Simulation summary

## monoclinic Y6BSe3S2 (C2/m), (131) facet, top layer Y, then Y4BSe3S2
DFT-r2SCAN results
work function φ: 2.57 eV

## orthorhombic Ti3GeC (Cmcm), (010) facet, top layer 2 Ti, then Ti
DFT-r2SCAN results
work function φ: 3.78 eV

## tetragonal Sc3Ag4 (I4/mmm), (110) facet, top layer Sc3Ag4, then Sc3Ag4
DFT-r2SCAN results
work function φ: 3.93 eV

## monoclinic Ba3Zn4Si2 (C2/m), (100) facet, top layer Ba, then Zn and Si
DFT-r2SCAN results
work function φ: 2.26 eV

## tetragonal Ca8Sb5Te (I-4), (301) facet, top layer CaSb2, then 2 Ca
r2SCAN+rVV10 results
work function φ: 4.15 eV

## monoclinic Ba8RhPtAu2 (P2/m), (010) facet, top layer Ba2Pt, then Ba2Au
DFT-r2SCAN results
work function φ: 2.29 eV

## tetragonal SrIrGe3 (I4mm), (101) facet, top layer half a plane of Sr, then Ge and Ir
DFT-r2SCAN results
work function φ: 2.98 eV

## orthorhombic Sr2Cu3 (Cmcm), (110) facet, top layer Sr, then Sr and Cu
DFT-r2SCAN results
work function φ: 2.72 eV

## tetragonal Ti2Bi (I4/mmm), (101) facet, top layer half a plane of Ti, then Bi
DFT-r2SCAN results
work function φ: 4.22 eV

## YRh3C (Pm-3m), (100) surface, ending in Rh2C over YRh
DFT-r2SCAN results
work function φ: 5.26 eV

## tetragonal NiPt5 (P4/mmm), (100) facet, top layer half a plane of NiPt2, then 3 Pt
DFT-r2SCAN results
work function φ: 5.21 eV

## hexagonal AlZr4N3 (P6_3/mmc), (0001) facet, top layer Al, then Zr
DFT-r2SCAN results
work function φ: 4.02 eV

## cubic molybdenum (Mo) (Im-3m), (110) facet, top layer Mo, then Mo
DFT-r2SCAN results
work function φ: 4.58 eV
observed: work function 4.95 eV ((110) face)

## LuCu2O4 (I41/a), (110) surface, ending in O over 2 Cu
DFT-r2SCAN results
work function φ: 5.61 eV

## MnCo2Al4 (R-3m), (01-12) surface, ending in Mn over Al
DFT-r2SCAN results
work function φ: 4.00 eV

## Ba2Pd4In3Sn (P-4m2), (101) surface, ending in PdIn over PdIn and PdIn
DFT-r2SCAN results
work function φ: 4.16 eV